DFT (PBE) predicts that rhombohedral GaBAsSb [R3m, rhombohedral] (P = 1 GPa) has a volume of 20.0 Å³/atom.

DFT-LDA gives tetragonal SnTiSr2O6 [P4mm, tetragonal] a volume of 12.2 Å³/atom.

DFT (PBEsol) predicts that rhombohedral ordered HgSe0.5Te0.5 [R3m, rhombohedral] (P = 6 GPa) has a volume of 28.7 Å³/atom.

SevenNet-l3i5 (machine-learned potential) gives trigonal Nb2TaNa3O9 [P-3m1, trigonal] a volume of 12.8 Å³/atom.

PET-OMAD-S (machine-learned potential) predicts that rhombohedral CuCoSi4 [R-3m, rhombohedral] (P = 2 GPa) has a volume of 13.2 Å³/atom.

DFT (PBEsol) gives trigonal CoIrRu [P3m1, trigonal] a volume of 12.7 Å³/atom.

PET-OMat-S (machine-learned potential) predicts that Cu6SeS5 [Cm] (-2.4% biaxial strain in the (010) plane) has a volume of 17.0 Å³/atom.

rSCAN gives hexagonal Pd5La [P6/mmm, hexagonal] a volume of 18.4 Å³/atom. In the lab, Pd5La (P6/mmm) shows a volume of 17.97 Å³/atom (diffraction).

DFT (PBEsol) gives cubic V4P [Pm-3m, cubic] (remark: doubtful) a volume of 15.2 Å³/atom.

SevenNet-0 (machine-learned potential) gives B2 AlFe a volume of 11.8 Å³/atom. Experiment gives it a volume of 12.32 Å³/atom (diffraction).

DFT (PBE) gives tetragonal Pd2SrGe2 [I4/mmm, tetragonal] a volume of 20.5 Å³/atom.

DFT (PBEsol) predicts that cubic SbO [Pm-3m, cubic] has a volume of 16.4 Å³/atom.

DFT-LDA predicts that hexagonal PtCo [P63/mmc, hexagonal] has a volume of 12.8 Å³/atom. Experiment gives PtCo (P4/mmm) a volume of 13.34 Å³/atom (diffraction).

DFT (PBEsol) predicts that monoclinic Al6Cu4CoRu [P2/m, monoclinic] (P = 4.5 GPa) has a volume of 13.1 Å³/atom.

DFT (PBE) gives monoclinic ordered Hf0.5Ti0.5B [P21/m, monoclinic] ((001) plane strained biaxially by +0.5%) a volume of 12.0 Å³/atom.

SevenNet-0 (machine-learned potential) predicts that monoclinic ordered W0.5Mo0.5O3 [P21, monoclinic] has a volume of 14.5 Å³/atom.